Calculated properties

[DFT-r2SCAN] CdSnO2 [P4/nmm] (remark: doubtful: it includes the strain energy of another functional's geometry): ΔEf = -1.12 eV per atom
[DFT-PBEsol] RhCo₃Ni₄Al₈ [#123], uniaxially strained by +1.2% along [001]: density of states N(E) averaged over approximately EF ± 0.4 eV = 0.499 states/eV per atom
[DFT-r2SCAN] Ca₂H₃PO₆ [#189]: mean atomic volume = 10.4 Å^3/atom
[DFT-HSE06] KLaRu2O6 [I-42m], +1.5% biaxial strain in the (001) plane: maximum atom-resolved spin moment = 1.401 μ_B
[DFT (LDA)] SiGe₂N₄ [#11]: effective mass of electrons = 0.38 m_0
[MACE-MPA-0 (machine-learned potential)] α-quartz SiO2 [P3221]: single-crystal elastic constant C44 = 52.26 GPa, Poisson's ratio (Voigt–Reuss–Hill average) = 0.069, polycrystalline longitudinal sound velocity = 6.065 km/s, aggregate shear-wave velocity VS = 4.128 km/s, θD from the mean sound velocity = 564.4 K [measured: C44 57.94 GPa (α-quartz, single crystal, 298 K), Poisson's ratio 0.077 (α, isotropic aggregate average), longitudinal speed of sound 6.02 km/s (Voigt-Reuss-Hill average of measured elastic constants), transverse speed of sound 4.09 km/s (295 K, Voigt-Reuss-Hill average of measured elastic constants), Debye temperature 572 K (α, calorimetric, from low-temperature specific heat)]
[PET-OMat-S+D3(BJ) (machine-learned potential)] ordered W₀.₅Mo₀.₅SSe [#156], (0001)-plane biaxial strain: +1%: lowest zone-centre optic mode frequency (negative when imaginary) = 15.62 1/cm
[PET-OMAD-S (machine-learned potential)] Ag₃Hg₃Sn₂ [#25]: VRH shear modulus G = 7.70 GPa, VRH-averaged elastic modulus E = 22.24 GPa